{"compound": "Sn₂HfTe₆", "space_group": "C2/m", "method": "rVV10", "density [g/cm³]": 6.654, "mean distance to the nearest neighbour [Å]": 2.982, "lattice constant a [Å]": 14.54, "lattice constant b [Å]": 4.125, "lattice constant c [Å]": 9.946, "β of the conventional cell [°]": 98.64}
{"compound": "Al₄S₄TeSe", "space_group": "Imm2", "method": "r²SCAN", "density [g/cm³]": 2.920, "mean distance to the nearest neighbour [Å]": 2.312, "lattice constant a [Å]": 6.890, "lattice constant b [Å]": 7.091, "lattice constant c [Å]": 10.31, "mean distance from the Al site to its 4 nearest neighbours [Å]": 2.338}
{"compound": "NbCu₅", "space_group": "Cmmm", "method": "r²SCAN", "density [g/cm³]": 8.957, "mean distance to the nearest neighbour [Å]": 2.519, "lattice constant a [Å]": 4.322, "lattice constant b [Å]": 8.111, "lattice constant c [Å]": 4.343, "mean distance from the Cu site to its 12 nearest neighbours [Å]": 2.662}
{"compound": "K₃AgC₄N₄", "space_group": "R3c", "method": "r²SCAN", "density [g/cm³]": 2.241, "mean distance to the nearest neighbour [Å]": 1.659, "lattice constant a [Å]": 9.893, "lattice constant c [Å]": 17.27, "mean distance from the Ag site to its 4 nearest neighbours [Å]": 2.185}
{"compound": "Ga₇P₂N₂Sb₃", "space_group": "R3m", "method": "r²SCAN", "density [g/cm³]": 5.319, "mean distance to the nearest neighbour [Å]": 2.275, "lattice constant a [Å]": 3.893, "lattice constant c [Å]": 67.30, "mean distance from the N site to its 4 nearest neighbours [Å]": 2.201}
{"compound": "SnCSi3", "space_group": "Cm", "method": "r²SCAN", "density [g/cm³]": 3.977, "mean distance to the nearest neighbour [Å]": 2.067, "lattice constant a [Å]": 12.37, "lattice constant b [Å]": 3.672, "lattice constant c [Å]": 9.008, "β of the conventional cell [°]": 118.6}
{"compound": "Y2In2Se3S3", "space_group": "Cm", "method": "r2SCAN+D3(BJ)", "density [g/cm³]": 4.550, "mean distance to the nearest neighbour [Å]": 2.571, "lattice constant a [Å]": 20.04, "lattice constant b [Å]": 4.078, "lattice constant c [Å]": 7.036, "β of the conventional cell [°]": 109.9}
{"compound": "CaTiAu₂Ge", "space_group": "I4̄m2", "method": "r²SCAN", "density [g/cm³]": 9.144, "mean distance to the nearest neighbour [Å]": 2.807, "lattice constant a [Å]": 3.840, "lattice constant c [Å]": 13.66, "mean distance from the Au site to its 5 nearest neighbours [Å]": 2.788}
{"compound": "TiN", "space_group": "Pm3̄m", "observed": "TiN (cubic (fcc), Fm-3m): density = 5.4 g/cm³", "method": "r²SCAN", "density [g/cm³]": 4.414, "mean distance to the nearest neighbour [Å]": 2.059, "lattice constant a [Å]": 4.118, "mean distance from the Ti site to its 4 nearest neighbours [Å]": 2.059}
{"compound": "Ag₂ZnBr₄", "space_group": "I4̄", "method": "r²SCAN", "density [g/cm³]": 4.841, "mean distance to the nearest neighbour [Å]": 2.504, "lattice constant a [Å]": 5.952, "lattice constant c [Å]": 11.63, "mean distance from the Br site to its 3 nearest neighbours [Å]": 2.613}
{"compound": "Cs₂MgPbTe₄", "space_group": "I4̄2m", "method": "r²SCAN", "density [g/cm³]": 5.126, "mean distance to the nearest neighbour [Å]": 3.096, "lattice constant a [Å]": 9.288, "lattice constant c [Å]": 7.569, "mean distance from the Pb site to its 4 nearest neighbours [Å]": 2.872}
{"compound": "ZrSn₃S₃Se₅", "space_group": "P3m1", "method": "r2SCAN+rVV10", "density [g/cm³]": 5.202, "mean distance to the nearest neighbour [Å]": 2.644, "lattice constant a [Å]": 3.761, "lattice constant c [Å]": 24.46, "mean distance from the Zr site to its 6 nearest neighbours [Å]": 2.635}
{"compound": "TaZr3C2N2", "space_group": "P-6m2", "method": "r²SCAN", "density [g/cm³]": 8.750, "mean distance to the nearest neighbour [Å]": 2.274, "lattice constant a [Å]": 3.187, "lattice constant c [Å]": 10.93, "mean distance from the Zr site to its 6 nearest neighbours [Å]": 2.306}
{"compound": "Ta₂V₄N₃", "space_group": "C2/m", "method": "r²SCAN", "density [g/cm³]": 9.850, "mean distance to the nearest neighbour [Å]": 2.022, "lattice constant a [Å]": 5.046, "lattice constant b [Å]": 8.666, "lattice constant c [Å]": 4.689, "β of the conventional cell [°]": 92.29}
{"compound": "SrFe2O6", "space_group": "P-31m", "method": "r²SCAN", "remark": "not the ground state", "density [g/cm³]": 4.422, "mean distance to the nearest neighbour [Å]": 1.909, "lattice constant a [Å]": 4.862, "lattice constant c [Å]": 5.417, "mean distance from Fe to its 6 nearest neighbours [Å]": 1.835}
{"compound": "Nb₄PdAg", "space_group": "Cmmm", "method": "r²SCAN", "density [g/cm³]": 9.459, "mean distance to the nearest neighbour [Å]": 2.784, "lattice constant a [Å]": 3.505, "lattice constant b [Å]": 13.57, "lattice constant c [Å]": 4.327, "mean distance from the Nb site to its 12 nearest neighbours [Å]": 2.927}
{"compound": "Be₃HgTe₄", "space_group": "P4̄3m", "system": "-3% biaxial strain parallel to (110)", "method": "r²SCAN", "density [g/cm³]": 6.218, "mean distance to the nearest neighbour [Å]": 2.473, "shortest distance from Hg to its first shell of neighbours [Å]": 2.714, "longest distance from Hg to its first shell of neighbours [Å]": 2.730, "strain normal to the (110) plane [%]": 2.243}
{"compound": "Fr₂K₂BrCl₃", "space_group": "Pm", "method": "r²SCAN", "density [g/cm³]": 3.756, "mean distance to the nearest neighbour [Å]": 3.298, "lattice constant a [Å]": 8.245, "lattice constant b [Å]": 4.756, "lattice constant c [Å]": 8.468, "β of the conventional cell [°]": 108.9}
{"compound": "Ta₃GeC", "space_group": "Cmcm", "method": "r²SCAN", "density [g/cm³]": 14.34, "mean distance to the nearest neighbour [Å]": 2.270, "lattice constant a [Å]": 3.320, "lattice constant b [Å]": 10.58, "lattice constant c [Å]": 8.273, "mean distance from the Ge site to its 8 nearest neighbours [Å]": 2.677}
{"compound": "MgV₄InN₂", "space_group": "P6̄m2", "method": "r²SCAN", "density [g/cm³]": 5.962, "mean distance to the nearest neighbour [Å]": 2.226, "lattice constant a [Å]": 2.958, "lattice constant c [Å]": 13.63, "mean distance from the V site to its 3 nearest neighbours [Å]": 1.997}
{"compound": "ScAg₅", "space_group": "P4/mmm", "method": "r²SCAN", "density [g/cm³]": 8.921, "mean distance to the nearest neighbour [Å]": 2.864, "lattice constant a [Å]": 3.435, "lattice constant c [Å]": 9.216, "mean distance from the Sc site to its 12 nearest neighbours [Å]": 3.033}
{"compound": "YCoSi", "space_group": "P4/nmm", "method": "r²SCAN", "density [g/cm³]": 5.617, "mean distance to the nearest neighbour [Å]": 2.513, "lattice constant a [Å]": 3.899, "lattice constant c [Å]": 6.843, "mean distance from the Co site to its 4 nearest neighbours [Å]": 2.313}
{"compound": "PdIrGe", "space_group": "P4/nmm", "method": "r²SCAN", "density [g/cm³]": 13.05, "mean distance to the nearest neighbour [Å]": 2.411, "lattice constant a [Å]": 3.893, "lattice constant c [Å]": 6.236, "mean distance from the Ir site to its 8 nearest neighbours [Å]": 2.609}
{"compound": "Ba₃As₂O₈", "space_group": "R3̄m", "observed": "density = 5.6 g/cm³ (trigonal), a = 5.767, c = 21.163 Å (diffraction)", "method": "r²SCAN", "density [g/cm³]": 5.574, "mean distance to the nearest neighbour [Å]": 1.914, "lattice constant a [Å]": 5.783, "lattice constant c [Å]": 21.29, "mean distance from the As site to its 4 nearest neighbours [Å]": 1.695}
{"compound": "La₃O₂S", "space_group": "P3̄m1", "method": "r²SCAN", "density [g/cm³]": 6.770, "mean distance to the nearest neighbour [Å]": 2.654, "lattice constant a [Å]": 3.792, "lattice constant c [Å]": 9.470, "mean distance from the O site to its 6 nearest neighbours [Å]": 2.611}
{"compound": "AgCuBr₆", "space_group": "P312", "method": "r²SCAN", "remark": "doubtful", "density [g/cm³]": 5.283}
{"compound": "ordered BeSe₀.₇₅S₀.₂₅", "space_group": "Amm2", "method": "HSE06", "density [g/cm³]": 3.700, "mean distance to the nearest neighbour [Å]": 2.164, "lattice constant a [Å]": 3.603, "lattice constant b [Å]": 8.779, "lattice constant c [Å]": 8.657, "mean distance from S to its 4 nearest neighbours [Å]": 2.136}
{"compound": "TaCo₂Ni", "space_group": "P4/mmm", "method": "r²SCAN", "density [g/cm³]": 12.54, "mean distance to the nearest neighbour [Å]": 2.545, "lattice constant a [Å]": 3.658, "lattice constant c [Å]": 3.539, "mean distance from the Ta site to its 12 nearest neighbours [Å]": 2.559}
{"compound": "TaRu₃Ga₂", "space_group": "P4/mmm", "method": "r²SCAN", "density [g/cm³]": 12.08, "mean distance to the nearest neighbour [Å]": 2.634, "lattice constant a [Å]": 3.092, "lattice constant c [Å]": 8.966, "mean distance from the Ga site to its 14 nearest neighbours [Å]": 2.812}
{"compound": "MgCdSn₂P₄", "space_group": "I4̄", "method": "r²SCAN", "density [g/cm³]": 4.099, "mean distance to the nearest neighbour [Å]": 2.530, "lattice constant a [Å]": 5.915, "lattice constant c [Å]": 11.54, "mean distance from the Sn site to its 4 nearest neighbours [Å]": 2.520}
{"compound": "K₃P", "space_group": "P6₃/mmc", "observed": "a = 5.69 Å (hexagonal)", "method": "HSE06", "density [g/cm³]": 1.743, "mean distance to the nearest neighbour [Å]": 3.303, "lattice constant a [Å]": 5.691, "lattice constant c [Å]": 10.07, "mean distance from the K site to its first shell of neighbours [Å]": 3.613}
{"compound": "Li2CaSi", "space_group": "F-43m", "method": "r²SCAN", "density [g/cm³]": 1.712, "mean distance to the nearest neighbour [Å]": 2.956, "lattice constant a [Å]": 6.827, "mean distance from the Ca site to its 8 nearest neighbours [Å]": 2.956}